Crystal, Symmetry, Case, Method, Remark, Result, measured
ScMnNa₂O₃F, "P4/nmm, no. 129", -, r²SCAN+U, -, formation energy -2.73 eV/atom, -
LB4 (Li₂B₄O₇), "Pmn2₁, no. 31", -, DFT-r2SCAN, -, density 2.69 g/cm³; energy above competing phases 78 meV/atom; cohesive energy 6.19 eV/atom, "Li2B4O7 (diomignite, I41cd): density 2.44 g/cm³ (natural mineral, directly measured)"
NbHfF₆, "Fm3̄m, no. 225", -, DFT-r2SCAN, -, computed band gap 1.50 eV, -
Ag₂Cs₃O₄, "Cmcm, no. 63", compare: mixture, RPBE, -, volume in RPBE 25.84 Å³ per atom; formation energy in RPBE -0.655 eV per atom; largest moment on an atom in RPBE 0.30 μB, -
ruthenium triiodide (RuI₃), "Pmmn, no. 59", -, r²SCAN+rVV10, -, computed band gap 0.23 eV, -
diiodine tetroxide (IO₂), "Fdd2, no. 43", -, evGW0, -, computed band gap 3.80 eV, -
GaFe₂Mn₄Ge, "P4̄m2, no. 115", -, DFT-r2SCAN, -, density 7.62 g/cm³; cohesive energy 3.74 eV/atom; states at Fermi level 0.393 per eV per atom, -
Na₂B₃O, "Cmcm, no. 63", -, r²SCAN+rVV10, -, net magnetic moment 0.00 μB/atom, -
NaSr2OsO6, P21/c, -, DFT-r2SCAN, the magnetic order is undecided, largest atomic moment 0.42 μB; magnetisation 0.09 T; lead of parallel spins over the best other order 5 meV per magnetic atom, -
Rh₂B, "Pnnm, no. 58", -, DFT-r2SCAN, -, net magnetic moment 0.00 μB/atom, -
K2Sc2GeTe5, R3m, -, r²SCAN+rVV10, -, volume 31.0 Å³/atom, -
α-lead(II) orthovanadate, -, -, DFT-r2SCAN, -, shear modulus 22.1 GPa; Young's modulus 56 GPa, -
Mn₃CdO₄, "Pm3̄m, no. 221", start: r²SCAN, DFT (r²SCAN), -, band gap of the r2SCAN run from which G0W0 starts 0.93 eV, -
TiCsI₃, "P6₃/mmc, no. 194", -, DFT-r2SCAN, -, density 4.56 g/cm³; cohesive energy 3.14 eV/atom, -
Fe₂YO₄, "R3̄m, no. 166", -, DFT-r2SCAN, -, volume 12.4 Å³/atom, -
BaRuZnSb2, P4/nmm, -, DFT-r2SCAN, -, density 6.90 g/cm³; cohesive energy 3.55 eV/atom; states at Fermi level 0.249 per eV per atom, -
samarium monoaluminate (SmAlO₃), "Pnma, no. 62", -, DFT-HSE06, -, volume 10.4 Å³/atom, volume 10.46 Å³/atom (diffraction)
AlBiCaO₄, "I4mm, no. 107", -, DFT-r2SCAN, -, volume 11.8 Å³/atom, -
Pt₂Te₃, "R3̄c, no. 167", NM calculation, optB86b-vdW, -, density 10.23 g/cm³; states at Fermi level 0.41 per eV per atom, -
rhombohedral perovskite AlBiO₃, -, -, DFT-HSE06, -, computed band gap 4.07 eV, -
monoclinic perovskite bismuth manganese trioxide, "C2/c, no. 15", transition: Curie, r²SCAN+U fit to orders, -, mean-field Curie temperature by the fit to orders 405 K; Curie-Weiss temperature by the fit to orders 405 K; magnon bandwidth by the fit to orders 106 meV; spin-wave stiffness by the fit to orders 103 meV Å², BiMnO3 (monoclinic distorted perovskite): Curie-Weiss temperature 110 K (magnetic susceptibility)
Rh₃Ca₂Si₅, "Ibam, no. 72", -, DFT-r2SCAN, -, density 5.35 g/cm³; energy above competing phases 8 meV/atom; cohesive energy 5.22 eV/atom; states at Fermi level 0.31 per eV per atom, -
C₂H₄N₃S₂Br, "P1̄, no. 2", -, r²SCAN+D4, -, formation energy -0.19 eV/atom, -
CrNiRh, Imm2, -, DFT-r2SCAN, -, net magnetic moment 0.00 μB/atom, -
trirutile zinc tantalate, -, -, DFT-r2SCAN, -, "least direct gap in r2SCAN, from whose bands the model starts 3.45 eV", ZnTa2O6 (Pbcn): band gap 4.36 eV
CrF3, P6/mmm, -, r²SCAN+U, -, largest atomic moment 2.40 μB; magnetisation 0.00 T; lead of parallel spins over the best other order -31 meV per magnetic atom, "CrF3 (rhombohedral VF3 type, R-3c): ordered moment 3 μB (for Cr, neutron diffraction)"
half-Heusler BiPdCe, -, -, DFT-r2SCAN, -, net magnetic moment 0.00 μB/atom, -
xenotime-type lanthanum(III) phosphate, -, -, DFT-r2SCAN, -, density 4.69 g/cm³; energy above competing phases 42 meV/atom; cohesive energy 6.37 eV/atom, "LaPO4 (monazite, P21/c): density 5.08 g/cm³ (calculated from cell)"
sodium rhenate(VII) (NaReO₄), "I4₁/a, no. 88", -, DFT-HSE06, -, computed band gap 5.40 eV, -
famatinite Cu3SbS4, I-42m, -, r²SCAN+rVV10, -, energy given off on taking up O2 4.01 eV per molecule; mass that the first step takes up as O2 7.3 %, -
AgBaP₇, "P2₁, no. 4", -, DFT-r2SCAN, -, volume 25.7 Å³/atom, -
AuAgS, "Cmme, no. 67", -, DFT-r2SCAN, -, density 7.43 g/cm³; energy above competing phases 13 meV/atom; cohesive energy 3.18 eV/atom, AuAgS (petrovskaite): density 9.44 g/cm³ (X-ray density)